formula & symmetry & system & theory & remark & result & lab value \\
\hline
hexagonal Ru$_3$Ta & P6$_3$/mmc, hexagonal & - & MACE-MPA-0 (machine-learned potential) & - & average volume per atom 15 A^3/atom & - \\
LaRh & P21/m & - & N12 & - & DOS near E$_F$ (about ±0.4 eV) 0.536 states/eV per atom & - \\
trigonal MoTaSSe$_3$ & P3m1, trigonal & - & rVV10 & without LO-TO splitting & ω$_{max}$(Γ) 394 1/cm & - \\
tetragonal NbHf$_2$LuO$_8$ & I$\bar{4}$, tetragonal & - & MACE-MPA-0 (machine-learned potential) & - & ΔH$_f$ -3.5 eV/atom & - \\
Cs2Na2SeIBr & I4mm & - & DFT-LDA & doubtful: it relaxed to a cell whose proportions differ from the given one's by over 8% & harmonic mean of the directional hole effective masses 1.903 m_e & - \\
trigonal ScNaS$_2$ & P$\bar{3}$m1, trigonal & - & DFT (r2SCAN) & - & m$_e$* 0.95 m_e & - \\
orthorhombic Al$_2$GaP$_3$ & C222$_1$, orthorhombic & - & hybrid DFT (HSE06) & - & theoretical E$_{gap}$ 2.3 eV & - \\
orthorhombic Ga$_2$SrS$_2$Se$_2$ & Cccm, orthorhombic & - & hybrid DFT (HSE06) & - & a-axis length 6.178 angstrom; b 10.78 angstrom; unit cell dimension c 10.81 angstrom; density 4.143 g cm⁻³; average nearest-neighbor distance 2.449 angstrom & - \\
hexagonal IrLiTe$_2$ & P6$_3$/mmc, hexagonal & - & DFT (r2SCAN) & - & m$_e$* 0.48 m_e & - \\
orthorhombic MgZnO$_2$ & Pmmn, orthorhombic & - & DFT-LDA & - & average volume per atom 9 A^3/atom & - \\
RbIrS2 & R-3m & on the lattice of CsIrS2 & DFT (r2SCAN) & - & average nearest-neighbor distance 2.671 angstrom; mean bond length between the Rb site and its 6 nearest neighbours 3.347 angstrom & - \\
MgZrO3 & Imma & - & HSE06+BSE & - & E$_B$ of the lowest-lying direct exciton 0.487 eV; index of refraction n at a wavelength of 589 nm accounting for electron-hole attraction 2.078 & - \\
rhombohedral AuYSTe & R$\bar{3}$m, rhombohedral & - & HSE12 & - & theoretical minimum direct band gap 2.338 eV; harmonic mean of the directional hole effective masses 0.599 m_e; G$_{Hill}$ 18.44 GPa; aggregate Young's modulus Y (VRH) 50.67 GPa; C$_{11}$ 90.76 GPa; C$_{12}$ 65.87 GPa & - \\
tetragonal TlAlK$_2$Te$_4$ & I$\bar{4}$2m, tetragonal & - & SevenNet-0 (machine-learned potential) & - & lowest ω$_{opt}$(Γ) (< 0 if imaginary) 26.39 1/cm & - \\
monoclinic ZrO$_2$ & C2/m, monoclinic & cell parameters taken from SnO$_2$ & SOGGA11 & - & theoretical minimum direct band gap 4.762 eV & unstrained ZrO2 (monoclinic, P21/c): smallest direct gap 5.3 eV (electron energy loss spectroscopy) \\
moncheite (PtTe$_2$) & - & shear strain of +0.75% between the [1$\bar{1}$00] and [11$\bar{2}$0] directions & DFT (r2SCAN) & - & DOS near E$_F$ (about ±0.2 eV) 0.377 states/eV per atom; ⟨v$_F$⟩ 5.082 10⁵ m/s; E$_{strained}$ − E$_{unstrained}$ 0.228 meV per atom; stress in shear 0.376 GPa & - \\
hexagonal SnSc$_2$ & P6$_3$/mmc, hexagonal & - & PET-OMat-S (machine-learned potential) & - & average volume per atom 23 A^3/atom & - \\
gamma-GaSe & R3m, rhombohedral & - & rev-vdW-DF2 & - & lowest ω$_{opt}$(Γ) (< 0 if imaginary) 54.16 1/cm; lattice thermal conductivity (κ$_{xx}$ + κ$_{yy}$ + κ$_{zz}$)/3 at room temperature 14.25 W m-1 K-1; phonon thermal conductivity perpendicular to the c-axis at room temperature 20.50 W m-1 K-1; κ$_L$ along the c axis at room temperature 1.745 W m-1 K-1; direction-averaged lattice contribution to the thermal conductivity at room temperature with every element isotopically pure 14.86 W m-1 K-1 & GaSe (P-6m2): thermal conductivity 16.2 W/(m K) (single crystal, in the basal plane, 300 K, read from curves of Guseinov & Rasulov 1966), thermal conductivity 2 W/(m K) (single crystal, along c, 300 K, read from curves of Guseinov & Rasulov 1966) \\
A15 Nb3Ge & Pm-3n & +1.5% uniaxial strain along [110] & r²SCAN+SOC & - & DOS near E$_F$ (about ±0.2 eV) 1.285 states/eV per atom; E$_{strained}$ − E$_{unstrained}$ 0.789 meV per atom; tension-positive uniaxial stress 2.083 GPa & - \\
monoclinic AlGa$_3$N$_2$Sb$_2$ & Cm, monoclinic & - & DFT-LDA & doubtful: it includes the strain energy of another functional's geometry & ΔH$_f$ -0.3 eV/atom & - \\
tetragonal CrPb$_2$O$_4$ & I4/mmm, tetragonal & cell parameters taken from Ba$_2$CrO$_4$ & DFT (r2SCAN) & - & DOS near E$_F$ (about ±0.2 eV) 0.386 states/eV per atom; spin polarization near E$_F$ 100 %; maximum local spin moment 1.916 μB & - \\
PbCdSe2 & R-3m & -1% uniaxial strain along [0001] & PET-MAD-S 1.6 (machine-learned potential) & - & average volume per atom 26 A^3/atom & - \\
trigonal Hg$_3$Cd$_3$S$_4$Se$_2$ & P3m1, trigonal & - & TASK & - & m$_e$* 0.11 m_e & - \\
cubic AlNiRuMn & F$\bar{4}$3m, cubic & uniaxial [001] strain of +2.25% & SCAN+rVV10 & - & magnetization M 1.0 μB/atom & - \\
tetragonal HgMgSi$_2$Sb$_4$ & I$\bar{4}$, tetragonal & - & PET-OMAD-S (machine-learned potential) & - & C$_{44}$ 24.13 GPa; Poisson's ratio ν$_H$ in the Hill approximation 0.326; polycrystalline longitudinal sound velocity 3.664 km s⁻¹; transverse elastic wave velocity in the polycrystal 1.860 km s⁻¹; θ$_D$ from the mean sound velocity 200.3 K & - \\
tetragonal SnAgBaNaTe$_4$ & I$\bar{4}$, tetragonal & - & DFT (r2SCAN) & - & average volume per atom 36 A^3/atom & - \\
orthorhombic InCuRhMg & Pmmm, orthorhombic & - & hybrid DFT (HSE06) & - & average volume per atom 16 A^3/atom & - \\
monoclinic BaAs$_2$P & C2/m, monoclinic & - & DFT (r2SCAN) & - & ΔH$_f$ -0.8 eV/atom & - \\
trigonal InKO$_2$ & P$\bar{3}$m1, trigonal & - & DFT (PBEsol) & - & m$_e$* 0.31 m_e & - \\
tetragonal PbSn & P4/mmm, tetragonal & - & LAK & doubtful & enthalpy of mixing ΔH$_{mix}$ with respect to pure Fm$\bar{3}$m lead and Fm$\bar{3}$m tin -5.367 meV per atom & - \\
monoclinic AgZnCo$_4$Zr$_4$ & C2/m, monoclinic & - & PET-OMat-S (machine-learned potential) & - & average volume per atom 16 A^3/atom & - \\
rhombohedral GaAl$_3$As$_3$Bi & R3m, rhombohedral & - & hybrid DFT (HSE06) & - & theoretical minimum direct band gap 0.885 eV & - \\